{"compound": "PrEu2TaO6", "space_group": "#14", "method": "HSE", "formation energy [eV/atom]": -3.1}
{"compound": "Rh3Zn2Al", "space_group": "#65", "method": "r²SCAN", "formation energy [eV/atom]": -0.7}
{"compound": "Ca3WO6", "space_group": "P21/c", "method": "r²SCAN+U", "formation energy [eV/atom]": -3.1, "experiment": "formation enthalpy = -2930 kJ/mol (298 K, thermochemical tables)"}
{"compound": "Ge2B2O7", "space_group": "#2", "method": "r²SCAN", "formation energy [eV/atom]": -2.0}
{"compound": "YZr2N3", "space_group": "#139", "method": "r²SCAN", "formation energy [eV/atom]": -1.9}
{"compound": "Bi4Cr3RhO12", "space_group": "#146", "method": "r²SCAN+U", "formation energy [eV/atom]": -1.7}
{"compound": "CsHf3Bi4Sb", "space_group": "#191", "method": "r²SCAN", "formation energy [eV/atom]": -0.4}
{"compound": "MnFeGe", "space_group": "#107", "method": "r²SCAN", "formation energy [eV/atom]": 0.0}
{"compound": "HfRu2Ir2Ga3", "space_group": "#122", "method": "r²SCAN+rVV10", "formation energy [eV/atom]": -0.7}
{"compound": "ordered W0.75Mo0.25Se2", "space_group": "#187", "method": "vdW-DF-cx", "formation energy [eV/atom]": -0.6}
{"compound": "Bi2FeScO6", "space_group": "#7", "method": "r²SCAN+U", "formation energy [eV/atom]": -2.1}
{"compound": "SrCa3Mg4Si4", "space_group": "P-6m2", "method": "r²SCAN", "formation energy [eV/atom]": -0.3}
{"compound": "K2BaO", "space_group": "Cmcm", "method": "r²SCAN", "formation energy [eV/atom]": -1.3}
{"compound": "Cs2NiO3", "space_group": "#63", "method": "r²SCAN+U", "formation energy [eV/atom]": -1.1}
{"compound": "Pb2SnGeTe4", "space_group": "#1", "method": "HSE", "formation energy [eV/atom]": -0.3}
{"compound": "Cs2TiSnW2O8(AsO4)2", "space_group": "#6", "method": "r²SCAN", "formation energy [eV/atom]": -2.1}